* rhombohedral ordered AlAs0.5P0.5 (R3m): DFT (PBEsol) average volume per atom 22 Å³ per atom
* rhombohedral Cu4ZrLu2Ca (R-3m), -0.75% [0001] uniaxial strain: DFT (PBE) average volume per atom 20 Å³ per atom
* β-tridymite silica (P6_3/mmc), -0.8% [0001] uniaxial strain: DFT (PBEsol) average volume per atom 17 Å³ per atom; vs measured: unstrained SiO2 (P63/mmc): volume = 15.23 Å³/atom (diffraction)
* LaPdInGa (Cmmm): vdW-DF (remark: doubtful: it relaxed to a cell whose proportions differ from the given one's by over 8%) average volume per atom 25 Å³ per atom
* rhombohedral Co3RuGeSi3 (R3), biaxial ε∥ = +1.5%, (0001) plane: PET-OMat-S (machine-learned potential) average volume per atom 12 Å³ per atom
* SnWO5 (Pmc21), +0.8% biaxial strain in the (100) plane: DFT (PBE) average volume per atom 18 Å³ per atom
* hexagonal Ga2Ca (P6_3/mmc), biaxial ε∥ = +2%, (0001) plane: optB88-vdW average volume per atom 22 Å³ per atom
* orthorhombic NiPdGe2 (Pmn2_1): DFT (PBEsol) average volume per atom 15 Å³ per atom
* NiSi3P4 (I-42m), at 6 GPa: r2SCAN meta-GGA average volume per atom 16 Å³ per atom; vs measured: NiSi3P4 (I-42m) at ambient pressure: volume = 17.22 Å³/atom (diffraction)
* rhombohedral ordered AlAs0.5Sb0.5 (R3m): SevenNet-l3i5 (machine-learned potential) average volume per atom 27 Å³ per atom
* rhombohedral ordered In0.2Ga0.8N (R3m): DFT (PBE) average volume per atom 13 Å³ per atom
* tetragonal SnCdO2 (P4mm): DFT-LDA average volume per atom 16 Å³ per atom